Simulation summary

Crystal, Symmetry, System, Functional, Remark, Result, expt.
InHgCuTe3, C2221, temperature: 300, Boltzmann equation in r2SCAN, -, mean phonon Γ/ω at 300 K (r2SCAN BTE) 3.16 %; ratio of coherence conductivity κ_c to total lattice thermal conductivity κ_L at 300 K (BTE with the r2SCAN functional) 5.60 %, -
HgCu2GeSe2S2, C2, -, DFT-r2SCAN, -, magnetic moment per atom 0.00 μ_B/atom, -
Hg2In2S, R-3m, -, "r2SCAN, harmonic", -, 1D u_rms(In) at 298 K (r2SCAN) 0.1485 angstrom, -
Cu6Zn3Sn3Se4S8, Cm, -, DFT-r2SCAN, -, ρ_calc 5.00 g/cm3; energy relative to competing phases 18 meV atom⁻¹; cohesive energy of the solid 3.50 eV atom⁻¹, -
LaYO4, Cm, temperature: 300, DFT-HSE06, -, HSE06 κ_ph(300 K) along the crystallographic c axis from the Peierls–Boltzmann equation 6.03 W/(m K), -
monoclinic GaAlO3, C2/m, -, G0W0 from r2SCAN (with r2SCAN's spin-orbit coupling added), -, calculated minimum direct band gap (G0W0+SOC) 6.35 eV; calculated difference between the direct and fundamental band gaps (G0W0+SOC) 0.13 eV, -
CuLi3F6, R-3, -, DFT-r2SCAN, the magnetic order is undecided, magnetic moment per atom 0.00 μ_B/atom, -
AlB2-type TaB2, P6/mmm, -, "the Boltzmann equation for a metal (r2SCAN, scaled by Ziman's formula, with PBEsol's spin-orbit correction)", -, "ρ_ph(77 K) from Ziman's formula (r2SCAN, with any SOC correction) 2.01 μΩ cm", -
Bi2Hg, P-3m1, (01-11) facet, DFT-PBEsol, -, work function φ 4.17 eV, -
Cd2HgCaSe4, I-42m, -, r2SCAN+rVV10, -, G 9 GPa; modulus of elasticity 26 GPa, -
BaCaF4, Cmc21, -, r2SCAN+rVV10, -, "lowest optic-mode frequency ω_opt,min 70 1/cm; frequency of the highest optical mode at the Γ point (LO–TO splitting included) 520 1/cm; total hyperbolic bandwidth 372 1/cm; lowest polar phonon frequency 79 1/cm", -
Rh3HoGe7, R-3c, -, r2SCAN+rVV10, 4f moments left out, magnetic moment per atom 0.00 μ_B/atom, -
Al3Ni2La5, Cmcm, "(010) facet, no spin", DFT-r2SCAN, -, work function φ 2.59 eV, -
ZnIr2Hf, Fm-3m, -, "the bands' velocities (r2SCAN, with PBEsol's spin-orbit correction)", -, "ħω_p (r2SCAN, incl. any SOC correction) 2.33 eV", -
NbTi3C4, R-3m, -, DFT-r2SCAN, -, "r2SCAN Fermi-surface spread of the superconducting gap Δ_k, including any spin-orbit correction 30 %; London magnetic penetration depth of the defect-free crystal (r2SCAN plus any SOC correction) 49 nm; ξ_0 (clean limit, r2SCAN + any SOC correction) 319 nm; λ_ep⟨(ħω)²⟩ in r²SCAN, including any correction for spin–orbit coupling 1214 meV²; ω_ln 40.4 meV", -
WC-type HfN, -, (10-10) facet, DFT-r2SCAN, -, E_surf 0.85 J m-2, -
ScCr(BO3)2, R-3, -, DFT-r2SCAN, -, atomic volume 9.3 Å^3/atom, -
UGdTe4, Imm2, -, DFT-HSE06, -, calculated energy band gap 0.00 eV, -
Ca2Ni7P4, Pmn21, -, DFT-r2SCAN, -, atomic volume 13.2 Å^3/atom, volume 13.61 Å³/atom (diffraction)
HgSrCl4, I41/a, -, DFT-r2SCAN, -, calculated energy band gap 3.24 eV, -
HfY5N4, C2/m, -, DFT-r2SCAN, -, ρ_calc 6.52 g/cm3; energy relative to competing phases 101 meV atom⁻¹; cohesive energy of the solid 6.10 eV atom⁻¹; Fermi-level density of states 0.33 per eV per atom, -
RuV8, R-3, -, DFT-r2SCAN, -, incompressibility 198 GPa, -
Sc3Te3Se, I4132, -, r2SCAN+rVV10, -, ρ_calc 5.38 g/cm3; energy relative to competing phases 37 meV atom⁻¹; cohesive energy of the solid 4.81 eV atom⁻¹; Fermi-level density of states 0.47 per eV per atom, -
Ga3Co2Y, Cmcm, -, "r2SCAN, from the Fermi surface", -, average plasma frequency 2.74 eV, -
BeHgTe2, I-42d, "bands: hse06, direction: fastest, kelvin: 300, field: 100, length: 50, height: 0.6", "ensemble Monte Carlo (on r2SCAN's valleys corrected by HSE06, with an input set by hand)", with an input chosen by hand, electron v_avg from x = 0 to 50 nm under an applied field of 100 kV/cm 3.44 10⁷ cm/s; electron mobility parallel to the electric field (Monte Carlo) 820 cm2/V·s, -
Ti4BN2, Cmcm, -, r2SCAN with the coupling to phonons, -, electronic heat capacity coefficient γ_el (r2SCAN functional) 7.31 mJ/(mol K²), -
BaNi2F6, P-31m, -, DFT-HSE06, -, "phonon mean free path at 50% cumulative lattice thermal conductivity at 300 K (BTE, HSE06) 19.8 nm; fractional four-phonon scattering rate Γ_4/Γ_tot of heat-carrying phonons at 300 K from the HSE06 Boltzmann transport equation (BTE) 9.8 %; proportion of κ_lat remaining with grain-boundary scattering in 50 nm grains at 300 K (HSE06 hybrid functional) 68.1 %", -
LaY7O12, C2/c, (011) surface, DFT-r2SCAN, -, E_surf 1.00 J m-2, -
AgHg2AlTe4, I-42m, -, Boltzmann equation in r2SCAN+rVV10, -, ratio of coherence conductivity κ_c to total lattice thermal conductivity κ_L at 300 K (BTE with the r2SCAN functional) 18.00 %; anisotropy factor κ_lat(max)/κ_lat(min) at T = 300 K from the BTE with the r2SCAN meta-GGA 1.35; minimum principal component of κ_ph(300 K) from the BTE at the r²SCAN level 0.44 W/(m K); mean phonon Γ/ω at 300 K (r2SCAN BTE) 7.60 %; mean κ_lat at T = 300 K obtained by solving the phonon Boltzmann equation with r2SCAN force constants 0.54 W/(m K), -
Al3GaSb4, P-43m, -, DFT-HSE06, -, calculated energy band gap 1.12 eV, -
GaPtMg2, P63/mmc, (0001) facet, DFT-r2SCAN, -, work function φ 3.03 eV, -
Zn2CdMgS4, I-4, carriers: electrons, "full matrix elements in PBEsol, on HSE06's bands", -, electron mobility calculated with full electron–phonon matrix elements 340 cm2/V·s, -